* UFe2P2 in P4/nmm, no. 129, +1.5% biaxial strain in the (001) plane: PBEsol (remark: without LO-TO splitting) top zone-centre optical mode 462 cm⁻¹
* KAlSTe in I2_12_12_1, no. 24: PET-OMat-S (machine-learned potential) (remark: without LO-TO splitting) top zone-centre optical mode 413 cm⁻¹
* Co2Cu3 in R-3m, no. 166: PBEsol (remark: without LO-TO splitting) top zone-centre optical mode 312 cm⁻¹
* VMnCo6 in P-6m2, no. 187: r2SCAN (remark: without LO-TO splitting) top zone-centre optical mode 319 cm⁻¹
* CsIF in I4/mmm: PBEsol (remark: without LO-TO splitting) top zone-centre optical mode 252 cm⁻¹
* Al3Mo2Cu in P4/mmm: PBEsol (remark: without LO-TO splitting) top zone-centre optical mode 364 cm⁻¹
* gray arsenic: vdW-DF3-opt2 (remark: without LO-TO splitting) top zone-centre optical mode 242 cm⁻¹; vs lab value: highest zone-centre phonon 255.7 cm⁻¹ (single crystal, Raman scattering at room temperature)
* ordered Sn0.25Ge0.125Si0.625 in Amm2, no. 38: PET-MAD-S 1.6 (machine-learned potential) (remark: without LO-TO splitting) top zone-centre optical mode 449 cm⁻¹
* ordered Mg0.5Cd0.5Co in P4/mmm, no. 123: PBEsol (remark: not the ground state; without LO-TO splitting) top zone-centre optical mode 326 cm⁻¹
* K2AgBr7 in I4/mmm, no. 139: PET-OMat-S (machine-learned potential) (remark: without LO-TO splitting) top zone-centre optical mode 242 cm⁻¹
* Y2CoRu2 in Immm, no. 71: MACE-MPA-0 (machine-learned potential) (remark: without LO-TO splitting) top zone-centre optical mode 205 cm⁻¹
* Ta5Mn4Ir in P4/mmm, no. 123: MACE-MPA-0 (machine-learned potential) (remark: without LO-TO splitting) top zone-centre optical mode 256 cm⁻¹